Simulation summary

Crystal & Symmetry & System & Method & Remark & Result & measured \\
\hline
Zr3Sc3Ru2Pt4 & I4/mmm & - & AM05 & - & density of states within about 0.4 eV of the Fermi level 0.637 states/eV per atom & - \\
rock-salt GaN & - & +3% (110) biaxial strain & HSE & - & density 7.112 g/cm³; mean distance to the nearest neighbour 2.124 Å; shortest distance from N to its first shell of neighbours 2.124 Å; longest distance from N to its first shell of neighbours 2.168 Å; strain normal to the (110) plane -1.146 % & unstrained GaN (wurtzite, P63mc): density 6.15 g/cm³ (300 K) \\
tetragonal Nb$_2$TiYGe$_2$ & P4mm & - & LDA (VWN) & - & calculated band gap 0.00 eV & - \\
cubic AlV$_3$ & Pm-3n & - & LDA (VWN) & - & magnetic moment 0.00 μB per atom & - \\
rhombohedral SnInCu$_2$Sb$_2$ & R3m & - & PET-OMat-S (machine-learned potential) & doubtful: it relaxed to a cell whose proportions differ from the given one's by over 8% & bulk modulus 65 GPa & - \\
rhombohedral Tl$_2$Ga$_2$In$_3$P$_7$ & R3m & - & GGA-PBEsol & - & elastic constant C44 29.32 GPa; Poisson's ratio (Hill average) 0.285; longitudinal speed of sound in a polycrystal 4.518 km/s; transverse speed of sound in a polycrystal 2.479 km/s; elastic Debye temperature 284.0 K & - \\
cubic Mo$_2$WNb & F-43m & - & GGA-PBEsol & - & elastic constant C44 98.83 GPa; Drude plasma energy (mean over directions) 7.480 eV; resistivity times mean free path, ρλ (mean over directions) 7.399 10⁻¹⁶ Ω m²; Poisson's ratio (Hill average) 0.307; longitudinal speed of sound in a polycrystal 5.880 km/s; transverse speed of sound in a polycrystal 3.100 km/s & - \\
tetragonal CdAlLa$_2$ & P4/mmm & lattice parameters set to La$_2$InCd values & GGA-PBEsol & without LO-TO splitting & highest zone-center phonon 186 cm⁻¹ & - \\
monoclinic ZrCs$_2$Cl$_4$Br$_2$ & C2/m & - & r²SCAN & - & density 3.656 g/cm³; mean distance to the nearest neighbour 2.783 Å; lattice constant a 12.99 Å; lattice constant b 7.448 Å; lattice constant c 6.185 Å; β of the conventional cell 90.90 ° & - \\
orthorhombic Pd$_2$Nb & Immm & - & LAK & - & density of states within about 0.2 eV of the Fermi level 0.575 states/eV per atom; mean Fermi velocity 5.828 10⁵ m/s & - \\
trigonal ZnLiSBr & P3m1 & - & LDA & - & lowest optical phonon at the zone centre (negative if imaginary) 51.62 cm⁻¹ & - \\
LiGaSTe & Cc & - & r²SCAN & - & volume 24.7 Å³ per atom & - \\
chalcopyrite GaInP$_2$ & I-42d & - & LDA & - & calculated band gap 1.12 eV & Ga0.5In0.5P (alloy, F-43m): band gap 1.9 eV (298 K, direct, disordered, lattice-matched to GaAs, spectroscopic ellipsometry) \\
tetragonal ZnPd$_5$Se & P4/mmm & - & vdW-DF3-opt1 & doubtful: it includes the strain energy of another functional's geometry & formation energy -0.31 eV per atom & - \\
Ta2TiGeSi5 & C2 & - & r²SCAN & - & density of states within about 0.2 eV of the Fermi level 0.232 states/eV per atom & - \\
tetragonal NiTi$_2$ & I4/mmm & -1.2% (001) biaxial strain & LDA & - & lowest optical phonon at the zone centre (negative if imaginary) 182.9 cm⁻¹ & - \\
cubic FeCo$_2$Si & Fm-3m & +0.75% (001) biaxial strain & PET-OMat-S (machine-learned potential) & - & lowest optical phonon at the zone centre (negative if imaginary) 204.8 cm⁻¹ & - \\
HfTaPt10 & C2/m & -2% biaxial strain in the (001) plane & r²SCAN & - & longest distance from Pt to its first shell of neighbours 2.939 Å; strain normal to the (001) plane 2.508 % & - \\
rhombohedral CrZr$_2$N & R-3m & - & HSE & - & lowest optical phonon at the zone centre (negative if imaginary) 93.61 cm⁻¹ & - \\
ScAu3Al2 & P4/mmm & - & vdW-DF-C09 & - & volume 16.9 Å³ per atom & - \\
monoclinic NiPd$_3$Fe$_2$ & C2/m & - & GGA-PBEsol & without LO-TO splitting & highest zone-center phonon 243 cm⁻¹ & - \\
Mg3ZnO4 & Pm-3m & - & LDA & - & calculated band gap 2.53 eV & - \\
tetragonal CdLaMg$_4$ & P4/mmm & - & MACE-MPA-0 (machine-learned potential) & - & formation energy -0.07 eV per atom & - \\
trigonal Pt$_3$S$_2$Se$_4$ & P-3m1 & - & rev-vdW-DF2 & without LO-TO splitting & highest zone-center phonon 316 cm⁻¹ & - \\
tetragonal Al$_3$CoRu$_2$ & P4/mmm & - & HSE12 & - & elastic constant C33 397.4 GPa; elastic constant C44 131.5 GPa; Poisson's ratio (Hill average) 0.244; longitudinal speed of sound in a polycrystal 7.175 km/s; transverse speed of sound in a polycrystal 4.175 km/s; elastic Debye temperature 594.6 K & - \\
scheelite-type W$_2$BiNaO$_8$ & I-4 & - & HSE & - & lattice constant a 5.291 Å; lattice constant c 11.46 Å; density 7.530 g/cm³; mean distance to the nearest neighbour 1.897 Å & - \\
cubic AlSc$_3$O & Pm-3m & - & r²SCAN & - & phonon-limited resistivity at 300 K 31.7 μΩ cm & - \\
SrO2 & C2/c & - & SCAN+rVV10 & - & calculated smallest direct gap 3.843 eV & - \\
tetragonal ZnCu$_2$Cl$_4$ & P-42m & - & LDA & - & elastic Debye temperature 225.1 K & - \\
InAl3P3Sb & Pmm2 & - & HSE & - & lattice constant a 4.064 Å; lattice constant b 4.065 Å; lattice constant c 11.50 Å; density 3.588 g/cm³; mean distance to the nearest neighbour 2.449 Å; shortest distance from Sb to its first shell of neighbours 2.607 Å & - \\
rhombohedral Tl$_4$CdP$_4$S & R3m & - & SevenNet-l3i5 (machine-learned potential) & without LO-TO splitting & highest zone-center phonon 305 cm⁻¹ & - \\
wurtzite InN & - & -1.6% [11-20] uniaxial strain & PET-MAD-S 1.6 (machine-learned potential) & without LO-TO splitting & highest zone-center phonon 575 cm⁻¹ & InN (F-43m): highest zone-centre phonon 457 cm⁻¹ (film, Raman scattering) \\